Simulation summary

At the r²SCAN level, HfCu (P4/nmm) (remark: without LO-TO splitting) shows a highest Γ-point phonon frequency of 177 cm-1. At the r2SCAN+rVV10 level, Hf₂SSeTe₂ (P3m1) shows a Hill shear modulus of 21.65 GPa, a Hill Young's modulus E_H of 52.80 GPa, a C11 of 105.3 GPa, a C12 of 21.74 GPa, a C13 of 9.63 GPa and a C33 of 33.87 GPa. According to vdW-DF3-opt2, TaNb4Mo (Cmmm) (-2% uniaxial strain along [100]) has a calculated band gap E_g of 0.00 eV. According to r²SCAN, ZrNiSi (Imma) has an electron-phonon coupling constant λ of 0.372 and an electron mean free path λ (300 K) of 3.757 nm. According to GGA-PBEsol, Ga₂S₂Te (Cc) has a direction-averaged optical dielectric constant of 7.448 and a zero-frequency electronic refractive index (directional average) of 2.729. According to WC, YPd2Al (P63/mmc) has a D(E) averaged from about 0.2 eV below to about 0.2 eV above E_F of 0.569 states/eV per atom. According to GGA-PBEsol, OsAlO₄ (osmium aluminum oxide) (P2₁/c) has a mass per unit volume of 7.939 g/cm³, an average nearest-neighbor distance ⟨d_NN⟩ of 1.907 angstrom, an a of 5.336 angstrom, a unit cell dimension b of 4.461 angstrom, a lattice parameter c of 5.370 angstrom and a conventional-cell β of 113.0 deg. According to r²SCAN, NiCu₃ intermetallic (Pm3̄m) (on the lattice of NiPt3) (remark: without LO-TO splitting) has a highest Γ-point phonon frequency of 123 cm-1. At the GGA-PBEsol level, BaSnS₂ (barium tin sulfide) (P2₁/m) shows a polycrystalline transverse sound velocity of 1.796 km s⁻¹ and a Debye temperature from elastic wave velocities of 196.3 K. As measured, BaSnS2 (monoclinic, P21/c) has a Debye temperature of 198 K (powder, calorimetric, heat capacity). According to GGA-PBEsol, AlIn₃N₃As (Pm) has a calculated band gap E_g of 0.00 eV. According to GGA-PBEsol, ScZnAsSe (R3m) has a formation enthalpy of -0.72 eV per atom. At the PBEsol+DMFT level, Ta₂VN₃ (tantalum vanadium nitride) (P6̄2c) shows a calculated band gap E_g of 0.00 eV. According to PBEsol on HSE06 bands+SOC, wurtzite beryllium selenide (-1.5% biaxial strain in the (11-20) plane) has a Tr(μ_h)/3 at T = 300 K of 370.8 cm² V⁻¹ s⁻¹ and an in-plane averaged hole mobility μ_h (strained plane, T = 300 K) of 423.9 cm² V⁻¹ s⁻¹. According to DSH, Al₂SiS (I4̄2d) has a calculated band gap E_g of 1.85 eV. According to GGA-PBEsol, Sc₂InAl₃N₆ (scandium indium aluminum nitride) (P3̄m1) has a B_0 of 227 GPa. According to SevenNet-l3i5 (machine-learned potential), Hg3Al3Sb3SO2 (Cm) has an atomic volume of 27.3 Å³ per atom. According to r2SCANh, BiBa₄AsO₈ (Cmmm) has a calculated band gap E_g of 2.59 eV. According to r2SCAN+SOC, Ca₄MgAg intermetallic (P4/mmm) has a formation enthalpy of -0.12 eV per atom. At the r2SCAN-L level, Sc₂MoAl₃ intermetallic (R3̄m) shows a D(E) averaged from about 0.4 eV below to about 0.4 eV above E_F of 0.719 states/eV per atom. According to PBEsol+SOC, FeCu₂In₄ intermetallic (I4/mmm) (remark: not the ground state) has a D(E) averaged from about 0.2 eV below to about 0.2 eV above E_F of 0.625 states/eV per atom, a maximum local spin moment of 1.720 μB and a largest absolute orbital contribution to an atom's magnetic moment of 0.143 μB. According to BLYP, Ta₇Al intermetallic (Cmmm) (remark: doubtful: the average over energy may be far from the value at the Fermi level itself, and can even change the other way) has a D(E) averaged from about 0.2 eV below to about 0.2 eV above E_F of 1.048 states/eV per atom. According to DD-RSH-CAM, Zn₄S₂SeTe (Pm) (+1.6% uniaxial strain along [100]) has a calculated band gap E_g of 2.30 eV. According to HSE, Na₆H₄IBr (C2/m) has an atomic volume of 20.1 Å³ per atom. At the HSE level, Al₂NP (R3m) shows a minimum optical phonon frequency ω_min at the Γ point (imaginary modes negative) of 84.24 cm-1.